Calculated properties

HSE12s+SOC run on Sr2HfS4 [Pbam], (100) surface, 14.6 Å film finished: calculated band gap = 2.5 eV
HSE06 run on monoclinic Ni8Ga2Sb [C2/m], (001)-oriented surface, 16.4 Å slab finished: calculated band gap = 0.0 eV
HSE06 run on BaRuZnP, thin film exposing the (100) face, approximately 8 Å thick, indexed in the unit cell of the ordered structure finished: calculated band gap = 0.0 eV
r²SCAN run on cubic dicesium cerium hexachloride [Fm-3m], (111)-oriented surface, 6.1 Å slab finished: calculated band gap = 2.0 eV
HSE06 run on iron difluoride, thin film exposing the (001) face, slab thickness of about 10 Å (remark: not the ground state) finished: calculated band gap = 3.3 eV
HSE06 run on monoclinic K4AgAu3Zr2S8 [C2] finished: calculated band gap = 2.2 eV
HSE06 run on monoclinic In2Te [C2/m], (110)-oriented surface, 8.2 Å slab finished: calculated band gap = 0.4 eV
PBEsol run on rhombohedral YNi2Ga [R-3m], (11-20)-oriented surface, 12.3 Å slab finished: calculated band gap = 0.0 eV
rSCAN run on arsenopyrite-type rhodium diphosphide [P2_1/c] finished: calculated band gap = 0.4 eV; vs expt.: optical gap 1.0 eV (powder, 298 K, approximate, diffuse reflectance)
r²SCAN run on rhombohedral Mg3VRh4 [R-3m], (10-10)-oriented surface, 3.7 Å slab finished: calculated band gap = 0.0 eV
r²SCAN run on YNi2Cu4, thin film exposing the (101) face, ~8 Å thick, indexed on the ordered crystal's axes, outermost Cu replaced by Au finished: calculated band gap = 0.0 eV
HSE06 run on monoclinic Pb3SSe2 [P2_1/m], (010)-oriented surface, 8.5 Å slab finished: calculated band gap = 1.8 eV
HSE06+D3(BJ) run on monoclinic TaPtS2Se2 [Cm], two-dimensional crystal, 1L nanosheet finished: calculated band gap = 0.0 eV
WC run on tetragonal NiCu3 [I4/mmm], (100)-oriented surface, 5.3 Å slab finished: calculated band gap = 0.0 eV; vs expt.: bulk Cu0.75Ni0.25 (alloy, Fm-3m): band gap 0 eV (metallic, no gap)
HSE06 run on orthorhombic Fr4RbBr5 [Immm], (100)-oriented surface, 10.2 Å slab finished: calculated band gap = 4.6 eV
HISS run on Hf5S6Se4 [C2/m], sheet, 1 layer finished: calculated band gap = 2.1 eV; vs expt.: bulk HfS1.2Se0.8 (alloy, CdI2-type layered hexagonal, P-3m1): band gap 1.66 eV (300 K, optical absorption)
r²SCAN run on tetragonal CsRbCd2As2 [P4mm] finished: calculated band gap = 0.6 eV
HSE12s run on monoclinic HfZrV2Se8 [C2/m], two-dimensional crystal, 1L nanosheet finished: calculated band gap = 0.0 eV
HSE03 run on rhombohedral Pb4SnS4Te [R3m], (11-20)-oriented surface, 6.3 Å slab (remark: doubtful: the cells may differ in a second way, such as a distortion that only some of them made, so their differences needn't come from the stated change) finished: calculated band gap = 0.9 eV
HSE06 run on tetragonal Sr2Cu2ZnO2S2 [I4/mmm], (100)-oriented surface, 7.9 Å slab finished: calculated band gap = 1.9 eV; vs expt.: bulk Sr2Cu2ZnO2S2 (I4/mmm): band gap 2.7 eV
r2SCAN+D3(BJ) run on rhombohedral Hf3TiTe8 [R-3m], two-dimensional crystal, thickness of 2 layers finished: calculated band gap = 0.0 eV
HSE06 run on BaSrSnTiO6 [F-43m] finished: calculated band gap = 4.8 eV
r²SCAN run on orthorhombic SnGe6Se3S2Te2 [Imm2] (remark: doubtful: the gap is so narrow that the bands may be crossed or inverted) finished: calculated band gap = 0.1 eV
r2SCAN+D3(BJ)-ATM+SOC run on tetragonal HfZr2Cu [P4/mmm], (110)-oriented surface, 4.4 Å slab finished: calculated band gap = 0.0 eV